Simulation summary

BaSrTi2O6 (Pm), at 4 GPa | GW (G₀W₀@PBE) | computed smallest direct gap 3.952 eV; vs lab value: BaSrTi2O6 (alloy, Pm-3m): smallest direct gap = 3.96 eV (film, optical transmittance)
Ge5SnN8 (Pm) | DFT (PBE) | computed smallest direct gap 1.323 eV
orthorhombic dicalcium germanide (Pnma, No. 62), (001) plane strained biaxially by -0.5% | r2SCAN meta-GGA | computed smallest direct gap 0.587 eV
alpha-SnSe (Pnma), +0.75% shear strain between [001] and [100] | HSE06 hybrid DFT | computed smallest direct gap 1.148 eV; vs lab value: unstrained SnSe (orthorhombic (GeS-type, Pnma)): smallest direct gap = 1.07 eV (single crystal, 20 K, photoreflectance)
CdHgZnS3 (P3m1) | DFT (PBEsol) | computed smallest direct gap 0.506 eV
indium monosulfide, free-standing 2D crystal, +4.5% uniaxial strain along the shortest lattice vector | DFT-LDA | computed smallest direct gap 1.594 eV
orthorhombic Pb₃ZrTi₂O₉ (Cmmm, No. 65), at 8 gigapascals | DFT (PBE) | computed smallest direct gap 2.102 eV
tetragonal HZO (P4̄m2, No. 115) | GW (G₀W₀@PBE) | computed smallest direct gap 5.946 eV
ZrCl4 (P2/c), -2.4% biaxial strain in the (010) plane | HSE06@PBE | computed smallest direct gap 5.191 eV
α-gallium oxide | LAK | computed smallest direct gap 4.151 eV; vs lab value: smallest direct gap = 5.32 eV (corundum)
tetragonal hafnium oxide (P4₂/nmc, No. 137) | HSE06@PBE | computed smallest direct gap 6.510 eV; vs lab value: HfO2 (phase not stated): smallest direct gap = 5.9 eV
LaSc3O6 (P3m1) | DFT (PBEsol) | computed smallest direct gap 3.554 eV
orthorhombic Si₃GeSn₂ (Imm2, No. 44) | PBE+D3(BJ) | computed smallest direct gap 0.549 eV
monoclinic Cd₃ZnTe₂Se₂ (Pm, No. 6), -2.25% biaxial strain in (001), no Poisson relaxation | HSE06 hybrid DFT | computed smallest direct gap 1.446 eV
tetragonal AlZr₂NbO₈ (I4̄, No. 82), uniaxial strain ∥ [001]: -3% | DFT (PBE) | computed smallest direct gap 2.949 eV
tetragonal Cs₂NaAuCl₆ (I4/mmm, No. 139), +2.4% biaxial strain in (110), no Poisson relaxation | DFT (PBE) | computed smallest direct gap 1.090 eV
orthorhombic BaCaH₄ (Pmn2₁, No. 31) | HSE06@PBE | computed smallest direct gap 4.210 eV
monoclinic In₇P₆As (Cm, No. 8) | PBE0 | computed smallest direct gap 1.887 eV
orthorhombic Sc₃TaO₇ (C222₁, No. 20), (001) plane strained biaxially by -1% | DFT (PBE) | computed smallest direct gap 3.514 eV
Ga2PAs (Cm) | HSEsol | computed smallest direct gap 1.622 eV; vs lab value: GaP0.5As0.5 (alloy, F-43m): smallest direct gap = 2.04 eV (polycrystal, 1e+17 carriers per cm³, 300 K, electroreflectance)
trigonal WMo₃Se₂Te₆ (P3m1, No. 156), (0001) plane strained biaxially by +1.5% | rev-vdW-DF2 | computed smallest direct gap 0.599 eV
orthorhombic Ta₃NbO₁₀ (Amm2, No. 38), at 4.5 gigapascals | WC | computed smallest direct gap 2.838 eV
SiO2 (I41/amd) | GW (G₀W₀@PBE) | computed smallest direct gap 9.791 eV; vs lab value: SiO2 (P42/mnm): optical gap = 8.75 eV (single crystal, 290 K, optical absorption threshold)
alpha-Si3N4 (P31c) | DFT-LDA | computed smallest direct gap 4.557 eV; vs lab value: optical gap = 5.6 eV (powder, diffuse reflectance edge)